ilmenite sodium metaantimonate in R-3, no. 148 / PBEsol / bulk modulus 78 GPa
HfNbC2 in P4/mmm, no. 123 / PET-OMat-S (machine-learned potential) / bulk modulus 258 GPa
AlBNAs in R3m, no. 160, biaxial ε∥ = -2%, (0001) plane / PBEsol / bulk modulus 173 GPa
VW3 in Fm-3m / PBEsol / bulk modulus 296 GPa
TiAgAl2 in P4/mmm, no. 123 / PBEsol / bulk modulus 118 GPa
TiNb2Ru3 in P4/mmm, no. 123 / PBEsol / bulk modulus 248 GPa
ZrSiC2 in P3m1, no. 156, biaxial ε∥ = -1.5%, (0001) plane / PBEsol / bulk modulus 174 GPa
RbAg3Cl4 in Pm-3m / PET-OMAD-S (machine-learned potential) / bulk modulus 35 GPa
Mo3Ni in Pm-3m, no. 221 / PBEsol / bulk modulus 264 GPa
N-phase sodium metaniobate / PBEsol / bulk modulus 117 GPa [observed: NaNbO3 (Pbcm): bulk modulus 157.5 GPa (298 K)]
hcp Ru in P63/mmc / PBEsol / bulk modulus 351 GPa [observed: bulk modulus 320.8 GPa (300 K)]
WVN in R3m, no. 160 / PBEsol / bulk modulus 316 GPa
B1 potassium bromide / PBEsol / bulk modulus 15 GPa [observed: bulk modulus 15 GPa]
α-lithium aluminium oxide, +2.25% shear deformation between [0001] and [1-100] / PBEsol / bulk modulus 147 GPa
CaAl2C2 in P-3m1 / PBEsol / bulk modulus 130 GPa
Ta2Re3 in R-3m, no. 166 / PBEsol / bulk modulus 315 GPa
MoAl2 in P6/mmm, no. 191 / PBEsol / bulk modulus 162 GPa
NbAs (niobium monoarsenide) in P6_3/mmc, no. 194 / PBEsol / bulk modulus 163 GPa [observed: NbAs (tetragonal, I41md): bulk modulus 180 GPa (high-pressure XRD)]
NaYSe2 in R-3m, no. 166 / PBEsol / bulk modulus 41 GPa
Ti2Li in P6_3/mmc, no. 194 / PBEsol / bulk modulus 74 GPa
rock-salt KCl in Fm-3m / PBE / bulk modulus 16 GPa [observed: bulk modulus 18.1 GPa (sylvite, single crystal, 298 K, adiabatic)]
1T-stannic sulfide, P = 3 GPa / PBE+D3(BJ) / bulk modulus 59 GPa [observed: SnS2 (berndtite, P-3m1): bulk modulus 29 GPa (single crystal, isothermal, linear P-V fit to 5 GPa, static compression)]
Heusler HfPd2Al in Fm-3m, no. 225, P = 16 GPa / PET-OMAD-S (machine-learned potential) / bulk modulus 230 GPa
SnSiO4 in I-4 / PET-OMAD-S (machine-learned potential) / bulk modulus 20 GPa